First-principles data

WMoCo2Al4 in Pmm2, -1% biaxial strain in the (001) plane by DFT (PBE) (remark: not the ground state) => magnetic moment per atom 0.1 μ_B/atom
TaFeSb in No. 216, keeping the VFeSb lattice by DFT (PBE) => magnetic moment per atom 0.0 μ_B/atom
perovskite SrFeO3 by revPBE => magnetic moment per atom 0.7 μ_B/atom; vs observed: saturation moment per atom 0.7 μB (in a saturating field, 4 K, pulsed-field magnetization along [111])
cubic CaVO3 by DFT-LDA => magnetic moment per atom 0.0 μ_B/atom
PrOCl in No. 129, under biaxial strain of +3% in the (001) plane, other dimensions fixed by DFT-LDA => magnetic moment per atom 0.7 μ_B/atom
Bi2TiAlO6 in No. 38, uniaxial strain ε = +1% along [010] by DFT (PBEsol) => magnetic moment per atom 0.1 μ_B/atom
CsMgMnF6 in Imma by PBE+U => magnetic moment per atom 0.0 μ_B/atom
CoAs in Pnma, +3% biaxial strain in the (001) plane by DFT (PBE) => magnetic moment per atom 0.0 μ_B/atom
CuSn3O4 in No. 123, keeping the CdSn3O4 lattice by DFT (PBEsol) => magnetic moment per atom 0.0 μ_B/atom
Heusler TiNi2Ga, keeping the TiNi2Al lattice by r2SCAN meta-GGA => magnetic moment per atom 0.0 μ_B/atom
GdVO4 in No. 141, -2% equibiaxial strain in (110) by DFT (PBE) => magnetic moment per atom 1.2 μ_B/atom
Mo4FeS8 in No. 216, keeping the V4FeS8 lattice by WC => magnetic moment per atom 0.2 μ_B/atom